Computed values

Measurements on Ba1 Ge1 Mg1 (P4/nmm) find a volume of 28.42 Å³/atom (diffraction). PBE predicts that Ba1 Ge1 Mg1 (#129) has a volume of 29.2 Å3/atom.
When KNO3 (Pnma) is measured, the shear modulus is 7.17 GPa and the Young's modulus is 18.9 GPa. r2SCAN+rVV10 gives phase III KNO₃ a modulus of elasticity in shear of 10 GPa and an elastic modulus of 25 GPa.